DFT results

We ran DFT (PBE) on SnPS₃ [P2₁/c] and found that its cell volume per atom is 24.3 Å^3/atom. Experimentally, SnPS3 (P21/c) has a volume of 22.66 Å³/atom (diffraction).

We ran GW (G0W0 from PBE) on rock salt SrSe (under uniaxial strain of +2.4% in the [001] direction, other dimensions fixed) and found that its calculated VBM–CBM gap is 3.52 eV. In the lab, unstrained SrSe (NaCl type, Fm-3m) shows a band gap of 3.81 eV (single crystal, 2 K, indirect, X conduction band to Γ valence band).

We ran revTPSS on InGaAlSb₃ [P3m1] and found that its cell volume per atom is 31.1 Å^3/atom.

We ran GFN1-xTB (tight binding) on Pb₄SSeTe₂ [Fmmm] and found that its shear modulus (VRH average) is 48.65 GPa, its Hill Young's modulus EH is 125.4 GPa, its ω_max(Γ) of the simulation cell is 250.4 cm^-1 and its relative energy E_rel (reference: Pmm2 ordering) is -10.23 meV per atom.

When GeBi₂Se₂Te₂ [R-3m] is calculated with DFT (PBEsol), the enthalpy of formation is -0.04 eV atom⁻¹.

We ran DFT (PBEsol) on SrPbTi₂O₆ [P4/mmm] (ordered P4/mmm structure with 33% unlike-atom pairs) (remark: doubtful: the cell's symmetry or starting geometry may have kept it from a lower structure) and found that its calculated VBM–CBM gap is 1.92 eV. Experiment gives Pb0.5Sr0.5TiO3 (alloy) an optical gap of 3.55 eV (film).

When FeVO4 [Cmmm] is calculated with DFT (PBE) (remark: doubtful: it includes the strain energy of another functional's geometry), the enthalpy of formation is -1.77 eV atom⁻¹. When FeVO4 (P-1) is measured, the formation enthalpy is -277.72 kcal/mol, or -2.0072 eV/atom (298 K).

We ran DFT (PBE) on SrCu₂O₂ [I4₁/amd] and found that its cell volume per atom is 15.2 Å^3/atom.